First-principles data

Cr5Ge3 [I4/mcm] by r2SCAN+D4 => lattice parameter a 9.760 Å, c 5.013 Å; vs measured: a = 9.413, c = 4.78 Å (Cr5Si3 type)
GdPd3 [Pm-3m] by HSE06+D3 => lattice parameter a 4.038 Å; vs measured: a = 4.085 Å (304 K, X-ray diffraction)
tetragonal spinel trimanganese tetraoxide by DFT (PBE) => lattice parameter a 5.756 Å, c 9.574 Å; vs measured: a = 5.76, c = 9.46 Å (hausmannite)
rhenium tetraboride [P63/mmc] by BLYP => lattice parameter a 2.975 Å, c 10.862 Å; vs measured: a = 2.93, c = 10.815 Å (hexagonal, puckered boron layers linked by B2 dumbbells, 300 K, synchrotron powder XRD)
c-zirconium(IV) nitride [I-43d] by BLYP => lattice parameter a 6.916 Å; vs measured: a = 6.74 Å (powder)
Na2ZnSn2S6 [Fdd2] by r2SCAN0 => lattice parameter a 12.994 Å, b 23.665 Å, c 7.318 Å; vs measured: a = 12.951, b = 23.58, c = 7.285 Å (293 K, diffraction, on the paper's own axes)
ZrSeS [P3m1] by r2SCANh => lattice parameter a 3.746 Å, c 6.270 Å
GdScS3 [Pnma] by BEEF-vdW => lattice parameter a 7.084 Å, b 9.608 Å, c 6.470 Å; vs measured: a = 7.036, b = 9.457, c = 6.383 Å (diffraction, on the paper's own axes)
KTP-type thallium titanyl phosphate by HSE06+D3 (remark: D3 may have made this false) => lattice parameter a 13.035 Å, b 6.573 Å, c 10.436 Å; vs measured: a = 12.906, b = 6.468, c = 10.519 Å (293 K, diffraction, on the paper's own axes)
Ag2PdO2 [Immm] by DFT (PBEsol) => lattice parameter a 2.978 Å, b 4.498 Å, c 9.926 Å; vs measured: a = 3.008 Å (X-ray powder diffraction, on the paper's own axes)
CsCl-type cesium auride by HSE06 hybrid DFT => lattice parameter a 4.381 Å; vs measured: a = 4.258 Å (293 K, diffraction)
hercynite (iron(II) aluminate) by HSE06+D3 (remark: D3 may have made this false) => lattice parameter a 8.078 Å; vs measured: a = 8.135 Å (hercynite (spinel))
lithium nickel phosphate [Pnma] by optB88-vdW => lattice parameter a 10.045 Å, b 5.872 Å, c 4.696 Å; vs measured: a = 10.032, b = 5.852, c = 4.678 Å (olivine, powder XRD, on the paper's own axes)
Fe2P-type Pt2Ge [P-62m] by DFT (PBE) => lattice parameter a 6.818 Å, c 3.544 Å; vs measured: a = 6.67, c = 3.52 Å (C22)
Rb2CuVS4 [Fddd] by B3LYP => lattice parameter a 5.550 Å, b 13.877 Å, c 24.276 Å; vs measured: a = 5.448, b = 13.31, c = 23.431 Å (293 K, diffraction, on the paper's own axes)
matlockite-type SrClF [P4/nmm] by MS2 => lattice parameter a 4.118 Å, c 6.974 Å; vs measured: a = 4.126, c = 6.958 Å